InAl2NP2 in Cm by SevenNet-0 (machine-learned potential) => volume per atom 18 Å³/atom
CsSnFBr2 in P2_1/m, at a pressure of 6 GPa by LDA => volume per atom 24 Å³/atom
Sc4P3Se in Pm-3m by optB86b-vdW => volume per atom 19 Å³/atom
Ti3Ru in Cmcm by PET-MAD-S 1.6 (machine-learned potential) => volume per atom 16 Å³/atom
BaRuAs in P4/nmm by r²SCAN => volume per atom 29 Å³/atom
YFeOSe2 in C2/m by r²SCAN (remark: doubtful) => volume per atom 17 Å³/atom
Cd5Al3 in P4/mmm by PBEsol => volume per atom 20 Å³/atom
manganese dioxide (MnO2) in Pnnm, at a pressure of 4.5 GPa by HSE06 (remark: doubtful) => volume per atom 9 Å³/atom; vs observed: MnO2 (P42/mnm) at ambient pressure: volume 9.25 Å³/atom (diffraction)
RbLiF2 in Cmcm by r²SCAN => volume per atom 15 Å³/atom; vs observed: RbLiF2 (C2/c): volume 15.92 Å³/atom (diffraction)
KLiZnO2 in P3m1 by LAK => volume per atom 13 Å³/atom
Mg2GaBiO6 in R3, biaxial ε∥ = -1.5%, (10-10) plane by mBEEF => volume per atom 11 Å³/atom
HgCd4Se4Te in Imm2 by vdW-DF3-opt2 => volume per atom 30 Å³/atom
CaLuS2 in R-3m by PET-OMat-S (machine-learned potential) => volume per atom 21 Å³/atom
TiW in Cmm2 by PBEsol => volume per atom 16 Å³/atom
NbIrSi in F-43m by PET-MAD-S 1.6 (machine-learned potential) => volume per atom 17 Å³/atom; vs observed: NbIrSi (Pnma): volume 14.76 Å³/atom (diffraction)
SnCdHg3S5 in R3m by SevenNet-l3i5+D3(BJ) (machine-learned potential) => volume per atom 27 Å³/atom
Hg3Zn5S5Se3 in P3m1 by Stillinger-Weber (force field) => volume per atom 23 Å³/atom
BiSb3S4Te2 in Pm by optB86b-vdW => volume per atom 28 Å³/atom
AsSAt in P21/m by LDA => volume per atom 29 Å³/atom
LuScN2 in P3m1 by r2SCAN+SOC => volume per atom 12 Å³/atom
CaRhP in P-6m2 by PBEsol => volume per atom 19 Å³/atom
CdHfN2 in R-3m, biaxial ε∥ = +1.6%, (0001) plane by SCAN+rVV10 => volume per atom 13 Å³/atom
NiAs-type magnesium telluride by r2SCAN+D3(BJ)-ATM => volume per atom 26 Å³/atom; vs observed: MgTe (P63mc): volume 33.00 Å³/atom (diffraction)
ZnO in I4cm, -3% biaxial strain in the (110) plane by PBEsol => volume per atom 13 Å³/atom; vs observed: unstrained ZnO (P63mc): volume 11.80 Å³/atom (diffraction)
η-AuSn4 in Ccce, +3% axial strain in the [100] direction by r²SCAN => volume per atom 26 Å³/atom; vs observed: unstrained AuSn4 (Aea2): volume 24.84 Å³/atom (diffraction)
Cu2Al2S3Te in C2, biaxial ε∥ = +0.75%, (100) plane by LDA => volume per atom 20 Å³/atom
NbMo2Al9 in Fmmm by PET-OMAD-S (machine-learned potential) => volume per atom 15 Å³/atom
BeCd4S2Se3 in R3m by PET-OMat-S (machine-learned potential) => volume per atom 26 Å³/atom
HfNi2Si2 in I4/mmm, -1% axial strain in the [001] direction by HSE06 => volume per atom 13 Å³/atom
Ru2NiAl3 in P-3m1, at 7.5 GPa by HSE06 => volume per atom 12 Å³/atom
IrRhPt10 in I4/mmm, at a pressure of 1.5 GPa by HSE06 => volume per atom 15 Å³/atom
C6Br4O6Ru2 in C2/m, at a pressure of 1 GPa by r2SCAN+rVV10 => volume per atom 18 Å³/atom